Simulation summary

According to r2SCAN, W7HfN8 [#65] has a density of 15.49 g/cm³, a mean distance to the nearest neighbour of 2.105 Å, a lattice constant a of 6.600 Å, a lattice constant b of 17.86 Å, a lattice constant c of 2.868 Å and a mean distance from the W site to its 6 nearest neighbours of 2.221 Å.

According to PBEsol, TiYO3 [#221] has a density of 5.411 g/cm³, a mean distance to the nearest neighbour of 2.080 Å, a lattice constant a of 3.842 Å and a mean distance from the Y site to its 12 nearest neighbours of 2.716 Å.

According to PBEsol, half-Heusler SnAuMg (uniaxially strained by +1.2% along [110]) has a density of 8.498 g/cm³, a mean distance to the nearest neighbour of 2.777 Å, a shortest distance from Sn to its first shell of neighbours of 2.778 Å, a longest distance from Sn to its first shell of neighbours of 2.790 Å and a mean transverse strain of -0.360 %.

At the PBEsol level, Ga4CuCdO8 [#216] shows a density of 6.302 g/cm³, a mean distance to the nearest neighbour of 2.002 Å, a lattice constant a of 8.501 Å and a mean distance from the Cu site to its 4 nearest neighbours of 2.015 Å.

At the PBEsol level, cubic Ag2O [#224] (ε_biax = -1.6% in the (110) plane) shows a density of 7.399 g/cm³, a mean distance to the nearest neighbour of 2.037 Å, a shortest distance from Ag to its first shell of neighbours of 2.036 Å, a longest distance from Ag to its first shell of neighbours of 2.040 Å and a strain normal to the (110) plane of 3.233 %. In experiments on unstrained Ag2O (cubic, Pn-3m), the density is 7.22 g/cm³ (298 K).

According to LDA, wurtzite LiF [#186] has a density of 2.335 g/cm³, a mean distance to the nearest neighbour of 1.817 Å, a lattice constant a of 3.029 Å, a lattice constant c of 4.644 Å and a shortest distance from Li to another atom of 1.817 Å. In experiments on LiF (cubic, Fm-3m), the density is 2.64 g/cm³ (298 K).

At the PBE+D3(BJ) level, HfSSe [R3m] shows a density of 7.077 g/cm³, a mean distance to the nearest neighbour of 2.595 Å, a lattice constant a of 3.562 Å, a lattice constant c of 18.55 Å and a mean distance from the Hf site to its 6 nearest neighbours of 2.620 Å.

At the PBEsol level, Cs2FI [#127] shows a density of 4.358 g/cm³, a mean distance to the nearest neighbour of 3.101 Å, a lattice constant a of 8.704 Å, a lattice constant c of 4.141 Å and a mean distance from the I site to its 14 nearest neighbours of 4.051 Å.

At the PBE level, Ni5Te8 [#12] shows a density of 7.678 g/cm³, a mean distance to the nearest neighbour of 2.605 Å, a lattice constant a of 10.70 Å, a lattice constant b of 7.807 Å, a lattice constant c of 8.652 Å and a β of the conventional cell of 128.1 °.

At the PBEsol level, rhombohedral GeSe shows a density of 5.780 g/cm³, a mean distance to the nearest neighbour of 2.665 Å, a lattice constant a of 3.915 Å, a lattice constant c of 9.842 Å and a mean distance from the Se site to its 6 nearest neighbours of 2.799 Å. In experiments on it, c = 10.01 Å (powder XRD). In experiments on GeSe (orthorhombic, Pnma), the density is 5.6 g/cm³ (298 K).

At the r2SCAN level, CaLaAlO4 [I4mm] shows a density of 5.304 g/cm³, a mean distance to the nearest neighbour of 2.056 Å, a lattice constant a of 3.703 Å, a lattice constant c of 12.33 Å and a mean distance from the Ca site to its 9 nearest neighbours of 2.561 Å.

At the PBE level, Al4In3As3Sb4 [#160] shows a density of 4.628 g/cm³, a mean distance to the nearest neighbour of 2.629 Å, a lattice constant a of 4.386 Å, a lattice constant c of 75.23 Å and a mean distance from the Al site to its 4 nearest neighbours of 2.651 Å.

At the PBE level, rhombohedral AlBiO3 [#161] shows a density of 8.228 g/cm³, a mean distance to the nearest neighbour of 1.985 Å, a lattice constant a of 5.427 Å, a lattice constant c of 13.48 Å and a mean distance from the Al site to its 6 nearest neighbours of 1.950 Å. As measured, it has a density of 8.201 g/cm³ (perovskite, from unit-cell volume) and a = 5.375, c = 13.391 Å (powder).

At the PBEsol level, PdLi2 [#191] shows a density of 4.926 g/cm³, a mean distance to the nearest neighbour of 2.502 Å, a lattice constant a of 4.184 Å, a lattice constant c of 2.674 Å and a mean distance from the Pd site to its 14 nearest neighbours of 2.749 Å. Experimentally, it has a = 4.222, c = 2.724 Å (diffraction).

At the PBEsol level, Pt4SiGe3 [#6] shows a density of 13.44 g/cm³, a mean distance to the nearest neighbour of 2.465 Å, a lattice constant a of 5.710 Å, a lattice constant b of 3.681 Å, a lattice constant c of 6.036 Å and a β of the conventional cell of 90.18 °.

At the PBEsol level, NbN [#225] shows a density of 8.465 g/cm³, a mean distance to the nearest neighbour of 2.189 Å, a lattice constant a of 4.378 Å and a mean distance from the Nb site to its 6 nearest neighbours of 2.189 Å. Experiment gives NbN (Fm-3m) a density of 8.47 g/cm³ (cubic, 298 K) and a = 4.39 Å (δ, cubic).

At the PBE level, Ni2CoFeSi8 [#99] shows a density of 4.845 g/cm³, a mean distance to the nearest neighbour of 2.307 Å, a lattice constant a of 3.801 Å, a lattice constant c of 10.84 Å and a mean distance from the Fe site to its 8 nearest neighbours of 2.318 Å.

At the PBE+D3(BJ) level, GaAuBa2Br8 [#99] shows a density of 5.104 g/cm³, a mean distance to the nearest neighbour of 2.830 Å, a lattice constant a of 5.180 Å, a lattice constant c of 14.31 Å and a mean distance from the Br site to its first shell of neighbours of 3.272 Å.

According to rVV10, LuSBr [Pmmn] has a density of 5.667 g/cm³, a mean distance to the nearest neighbour of 2.716 Å, a lattice constant a of 3.981 Å, a lattice constant b of 5.314 Å, a lattice constant c of 7.948 Å and a mean distance from the Lu site to its 6 nearest neighbours of 2.725 Å. Experiment gives it a density of 5.67 g/cm³ (FeOCl type, X-ray density).

At the PBE+D3(BJ) level, P2O3 [#56] shows a density of 2.558 g/cm³, a mean distance to the nearest neighbour of 1.651 Å, a lattice constant a of 4.321 Å, a lattice constant b of 13.02 Å, a lattice constant c of 5.073 Å and a mean distance from the P site to its 3 nearest neighbours of 1.662 Å. In the lab, P2O3 (monoclinic, P21/m) shows a density of 2.135 g/cm³.

According to PBEsol, rock-salt BaS (ε_biax = +0.5% in the (001) plane) has a density of 4.333 g/cm³, a mean distance to the nearest neighbour of 3.176 Å, a shortest distance from S to its first shell of neighbours of 3.176 Å, a longest distance from S to its first shell of neighbours of 3.197 Å and a strain normal to the (001) plane of -0.158 %. As measured, unstrained BaS (cubic, Fm-3m) has a density of 4.25 g/cm³ (298 K).

At the PBE level, MgCdGe2O6 [#146] shows a density of 5.739 g/cm³, a mean distance to the nearest neighbour of 1.953 Å, a lattice constant a of 5.117 Å, a lattice constant c of 14.47 Å and a mean distance from the Mg site to its 3 nearest neighbours of 2.071 Å.

At the PBE level, BiTaO4 [Cmmm] shows a density of 8.639 g/cm³, a mean distance to the nearest neighbour of 2.057 Å, a lattice constant a of 7.257 Å, a lattice constant b of 7.396 Å, a lattice constant c of 3.251 Å and a mean distance from the Ta site to its 6 nearest neighbours of 2.030 Å. In the lab, BiTaO4 (phase not stated) shows a density of 9.149 g/cm³ (from XRD lattice parameters).

At the PBE level, In4PO4Cl [#12] shows a density of 5.306 g/cm³, a mean distance to the nearest neighbour of 2.260 Å, a lattice constant a of 12.76 Å, a lattice constant b of 3.645 Å, a lattice constant c of 8.388 Å and a β of the conventional cell of 108.9 °.

At the r2SCAN+rVV10 level, WCl6 [#229] (ε_biax = +1% in the (001) plane) shows a density of 2.715 g/cm³, a mean distance to the nearest neighbour of 2.290 Å, a shortest distance from W to its first shell of neighbours of 2.288 Å, a longest distance from W to its first shell of neighbours of 2.291 Å and a strain normal to the (001) plane of 0.096 %. Experiment gives unstrained WCl6 (hexagonal) a density of 3.52 g/cm³.

According to PBEsol, NbZrPb2O6 [#99] has a density of 8.313 g/cm³, a mean distance to the nearest neighbour of 2.115 Å, a lattice constant a of 5.812 Å, a lattice constant c of 4.107 Å and a mean distance from the Nb site to its 5 nearest neighbours of 1.998 Å.

At the rev-vdW-DF2 level, SnCd3Se3Te [P4mm] shows a density of 6.688 g/cm³, a mean distance to the nearest neighbour of 2.842 Å, a lattice constant a of 4.162 Å, a lattice constant c of 11.76 Å and a mean distance from the Cd site to its 3 nearest neighbours of 2.899 Å.

At the PBE+D3(BJ) level, V2Se3Te [Pmn21] shows a density of 6.324 g/cm³, a mean distance to the nearest neighbour of 2.507 Å, a lattice constant a of 3.330 Å, a lattice constant b of 12.69 Å, a lattice constant c of 5.799 Å and a mean distance from the V site to its 6 nearest neighbours of 2.531 Å.

According to PBEsol, Cd3Mn [#123] has a density of 8.830 g/cm³, a mean distance to the nearest neighbour of 2.928 Å, a lattice constant a of 4.318 Å, a lattice constant c of 3.956 Å and a mean distance from the Cd site to its 12 nearest neighbours of 2.970 Å.

At the PBE level, B3P2Sb [#44] shows a density of 4.381 g/cm³, a mean distance to the nearest neighbour of 2.006 Å, a lattice constant a of 3.372 Å, a lattice constant b of 10.13 Å, a lattice constant c of 4.798 Å and a mean distance from the B site to its 4 nearest neighbours of 2.078 Å.

At the PBE level, ZrCr4N5 [R-3m] shows a density of 6.374 g/cm³, a mean distance to the nearest neighbour of 2.096 Å, a lattice constant a of 3.045 Å, a lattice constant c of 35.94 Å and a mean distance from the Cr site to its 6 nearest neighbours of 2.102 Å.

According to PBE, ZnLiN [#129] has a density of 4.539 g/cm³ and a mean distance to the nearest neighbour of 2.169 Å. Experimentally, ZnLiN (antifluorite type, F-43m) has a density of 4.61 g/cm³.